AlIn2N4Sc (space group P2/m, No. 10), As at the N position (next to 2 Al, 3 In and 1 Sc), on 1 of 16 sublattice sites by r²SCAN → a 5.548 Å, b-axis length 3.335 Å, lattice constant c 5.536 Å, average of the 6 shortest interatomic distances from the doping site 2.522 Å, relative change in volume per atom 8.587 %
AsBaCu (space group P63/mmc, No. 194) by r²SCAN → a 4.337 Å, lattice constant c 9.248 Å; vs expt.: a = 4.372 Å (X-ray diffraction)
ordered inverse spinel dizinc titanate, Se at the O position (next to 1 Ti and 3 Zn), on 1 of 16 sublattice sites by HSE → a 6.148 Å, lattice constant c 8.468 Å, average of the 4 shortest interatomic distances from the doping site 2.398 Å, relative change in volume per atom 5.635 %
PtZn3 (space group Pmmn), Co substituting for Pt, 1 in 8 by r²SCAN → a 4.346 Å, b-axis length 5.302 Å, lattice constant c 4.808 Å, average of the 12 shortest interatomic distances from the doping site 2.624 Å, relative change in volume per atom -1.325 %
As4CoFe (space group P2/m, No. 10) by GGA-PBEsol → a 5.178 Å, b-axis length 2.921 Å, lattice constant c 5.874 Å
Cu4Mg5Rh (space group P4/mmm, No. 123), Al at the Mg position (site 2 of 3), on 1 of 20 sublattice sites by r²SCAN → a 3.117 Å, lattice constant c 15.41 Å, average of the 8 shortest interatomic distances from the doping site 2.568 Å, relative change in volume per atom -0.803 %
TaSn2S2Se4 (space group P3m1), Cl substituting for S (next to 3 Ta), 1 in 8 by r²SCAN+D3(BJ) → a 3.689 Å, lattice constant c 18.43 Å, average of the 3 shortest interatomic distances from the doping site 2.801 Å, relative change in volume per atom 1.260 %
Er3GaO (space group Pm-3m) by GGA-PBEsol → a 4.647 Å, density 9.723 g cm⁻³, average nearest-neighbour interatomic distance 2.516 Å, average bond length from Er to its 2 closest atoms 2.323 Å
Co2Fe7Y3 (space group C2/m, No. 12) by GGA-PBEsol → a 8.577 Å, b-axis length 4.953 Å, lattice constant c 8.563 Å
Al4CoIr2Rh (space group R-3m, No. 166) by GGA-PBEsol → a 4.172 Å, lattice constant c 20.46 Å
ZrPtIn (space group F-43m), Co substituting for Pt, 1 in 8 by r²SCAN → a 6.380 Å, average of the 8 shortest interatomic distances from the doping site 2.640 Å, relative change in volume per atom -1.408 %
CoFe3Mn3Pt (space group Pmm2, No. 25) by GGA-PBEsol (remark: doubtful) → a 3.534 Å, b-axis length 3.621 Å, lattice constant c 7.044 Å
BrClLi2 (space group P-4m2, No. 115), Te at the Br position, on 1 of 8 sublattice sites by r²SCAN → a 3.994 Å, lattice constant c 5.740 Å, average of the 4 shortest interatomic distances from the doping site 2.746 Å, relative change in volume per atom 2.085 %
Ca2CuPt4Si3 (space group P-4m2, No. 115) by r²SCAN → a 4.155 Å, lattice constant c 10.05 Å
Fe2Ni4PdPt (space group P4/mmm, No. 123) by r²SCAN → a 3.662 Å, lattice constant c 7.266 Å
Be3Mn4O12SSi3 (space group P-43n, No. 218) by HSE (remark: not the ground state) → a 8.292 Å, density 3.233 g cm⁻³, average nearest-neighbour interatomic distance 1.741 Å, average bond length from S to its 4 closest atoms 2.462 Å; vs expt.: a = 8.236 Å (diffraction), density 3.32 g/cm³ (helvite)
Ag2La2O5 (space group C2/m, No. 12), Zn at the Ag position, on 1 of 8 sublattice sites by r²SCAN → a 13.15 Å, b-axis length 4.208 Å, lattice constant c 5.257 Å, average of the 4 shortest interatomic distances from the doping site 2.001 Å, relative change in volume per atom -0.593 %
Ag3Cu2 (space group P4/mmm), Cd substituting for Ag (next to 12 Ag), 1 in 24 by r²SCAN → a 2.849 Å, lattice constant c 18.51 Å, average of the 12 shortest interatomic distances from the doping site 2.912 Å, relative change in volume per atom 0.408 %
SO3 (sulfuric anhydride) (space group P21/c, No. 14) by r²SCAN+D3(BJ) → a 6.091 Å, b-axis length 4.046 Å, lattice constant c 8.957 Å; vs expt.: a = 6.2, b = 4.06, c = 9.31 Å (X-ray diffraction, on the paper's own axes)
SrRh6Sb3As (space group P-6m2), Ru substituting for Rh (11-fold site), 1 in 18 by r²SCAN → a 7.512 Å, lattice constant c 3.989 Å, average of the 11 shortest interatomic distances from the doping site 2.866 Å, relative change in volume per atom -0.085 %
SnTi2 (space group P63/mmc, No. 194), Al at the Sn position, on 1 of 12 sublattice sites by r²SCAN → a 4.714 Å, lattice constant c 5.615 Å, average of the 11 shortest interatomic distances from the doping site 2.877 Å, relative change in volume per atom -0.746 %
2H-gallium(III) arsenide, Bi at the As position, on 1 of 24 sublattice sites by r²SCAN → a 4.011 Å, lattice constant c 6.618 Å, average of the 4 shortest interatomic distances from the doping site 2.648 Å, relative change in volume per atom 1.444 %
Ir3Si2 (space group P-3m1, No. 164) by r²SCAN → a 3.982 Å, lattice constant c 5.135 Å
Cl8NSc5 (space group C2/m, No. 12) by r²SCAN → a 17.92 Å, b-axis length 3.495 Å, lattice constant c 12.04 Å
NiPt2Zn (space group P4/mmm, No. 123), Ag at the Ni position, on 1 of 8 sublattice sites by r²SCAN → a 3.935 Å, lattice constant c 3.575 Å, average of the 12 shortest interatomic distances from the doping site 2.752 Å, relative change in volume per atom 2.352 %
MnO4Pd (space group P-1, No. 2), Cr at the Mn position, on 1 of 6 sublattice sites by r²SCAN → a 4.368 Å, b-axis length 5.422 Å, lattice constant c 5.426 Å, average of the 6 shortest interatomic distances from the doping site 1.898 Å, relative change in volume per atom 0.223 %
ZnC4H4O4 (space group C2), N substituting for C (3-fold site), 1 in 16 by HSE → a 7.551 Å, b-axis length 6.291 Å, lattice constant c 6.393 Å, average of the 2 shortest interatomic distances from the doping site 1.299 Å, relative change in volume per atom -0.648 %
LaNiO3 (space group R-3c, No. 167) by r²SCAN → a 5.465 Å, lattice constant c 13.07 Å, density 7.240 g cm⁻³, average nearest-neighbour interatomic distance 2.039 Å, average bond length from Ni to its 6 closest atoms 1.940 Å; vs expt.: a = 5.452, c = 13.157 Å (295 K, X-ray powder diffraction), density 7.219 g/cm³ (rhombohedral)
Ge3SSn2Te4 (space group Cm, No. 8) by r²SCAN → a 7.719 Å, b-axis length 20.84 Å, lattice constant c 4.561 Å, density 5.540 g cm⁻³, average nearest-neighbour interatomic distance 2.698 Å, conventional unit cell angle β 125.4 °
Ge11Sn (space group R3, No. 146) by r²SCAN → a 7.016 Å, lattice constant c 20.07 Å
Fe5GaAl4 (space group P4/mmm) by GGA-PBEsol → a 2.850 Å, lattice constant c 14.21 Å, density 6.573 g cm⁻³, average nearest-neighbour interatomic distance 2.460 Å, min. internuclear distance 2.458 Å
chalcopyrite zinc tin diarsenide, Ni at the Zn position, on 1 of 8 sublattice sites by r²SCAN → a 5.851 Å, lattice constant c 11.69 Å, average of the 4 shortest interatomic distances from the doping site 2.317 Å, relative change in volume per atom -1.093 %